DFT results

1. Ti3W2Rh in P4/mmm: SG4 volume 15.2 Å³ per atom
2. CdZnCu4Ge2S4Te4 in No. 1: mTASK electron effective mass 0.18 electron masses
3. CrMo4Nb(1 0 1) surface in No. 123, 11.8 Å thick film: hybrid DFT (HSE06) density of states within about 0.2 eV of the Fermi level 0.567 states/eV per atom
4. SnCd2MgO4 in No. 38, neutral magnesium-on-cadmium antisite defect (Mg_{Cd}), supercell of 32 atoms: GW (G₀W₀@r2SCAN) computed gap between filled and empty levels 1.533 eV
5. VHf3S4Se4 in No. 6, 2D sheet, 1-layer-thick film: r2SCAN+D3(BJ) work function 5.98 eV
6. MgZr6N in P-1, neutral Zr interstitial, 24-atom cell: DFT (r2SCAN) largest shift of a host atom 1.218 Å
7. MnScCsBr6(11-20) surface in No. 149, 13.6 Å thick film: DFT (PBEsol) electron affinity 3.90 eV
8. Ga6P5Sb(0 1 0) surface in No. 8, 11.7 Å thick film: DFT (LDA) electron affinity 4.49 eV
9. CeSb in Fm-3m: optPBE-vdW (remark: doubtful: it includes the strain energy of another functional's geometry) formation energy -1.05 eV per atom; vs experimental value: formation enthalpy = -252 kJ/mol (calorimetry)
10. InTaO4 in Cmmm: hybrid DFT (HSE06) computed smallest direct gap 4.191 eV
11. La6SnP2Se3 in P-1, neutral Se interstitial, 36-atom cell, from the pure elements: rMS-RPBEl (remark: doubtful: it includes the strain energy of another functional's geometry) formation energy 0.17 eV
12. Fe4MnHf5(1 1 0) surface in No. 123, 4.4 Å thick film: DFT (PBEsol) surface energy 2.27 J/m²
13. SnGaMg14 in No. 123, neutral vacant magnesium site (Va_{Mg}) (site 1 of 5), supercell of 32 atoms: DFT (PBEsol) density of states within about 0.4 eV of the Fermi level 0.401 states/eV per atom
14. CuRu(11-20) surface in No. 187, 6.5 Å thick film: DFT (r2SCAN) mean distance to the nearest neighbour 2.469 Å, distance between the film's outermost nuclei 4.996 Å, shortest distance between two atoms 2.418 Å
15. D022 tantalum trialuminide, tantalum-site indium (In_{Ta}), 1 in every 9 substituted: DFT (r2SCAN) density of states within about 0.4 eV of the Fermi level 0.242 states/eV per atom
16. AlCu2Ni3 in No. 147, neutral vacant aluminum site (Va_{Al}), supercell of 36 atoms: DFT (r2SCAN) mean outward shift of the defect site's first shell of neighbours -0.041 Å, largest shift of a host atom 0.082 Å
17. GaIn4As4Sb in No. 119: DFT (PBEsol) formation energy -0.16 eV per atom
18. ordered Mg1.5Zn0.5In in No. 123, neutral magnesium-on-indium antisite defect (Mg_{In}), supercell of 24 atoms: BLYP density of states within about 0.4 eV of the Fermi level 0.389 states/eV per atom
19. Pt4NiCu5 in C2/m: EAM (force field) lowest optical phonon at the zone centre (negative if imaginary) 54.32 cm⁻¹
20. Rh8Pd in I4/mmm, neutral Rh vacancy (next to 1 Pd and 11 Rh), 27-atom cell: r2SCAN+D3(BJ) density of states within about 0.4 eV of the Fermi level 1.400 states/eV per atom
21. Hg2Cu4Si2S4Te3Se in No. 1: hybrid DFT (HSE06) mean distance from Te to its 4 nearest neighbours 2.622 Å
22. TlTbSe2(11-20) surface in No. 166, 4.1 Å thick film: DFT (PBEsol) mean distance to the nearest neighbour 2.800 Å, distance between the film's outermost nuclei 2.109 Å, shortest distance between two atoms 2.706 Å
23. FeVTa in No. 74: AM05 density of states within about 0.4 eV of the Fermi level 1.200 states/eV per atom
24. Ni4Ti3Ge2Si2 in No. 12, nickel-site zinc (Zn_{Ni}), 1 in every 12 substituted: PET-OMat-S (machine-learned potential) substitution energy 1.30 eV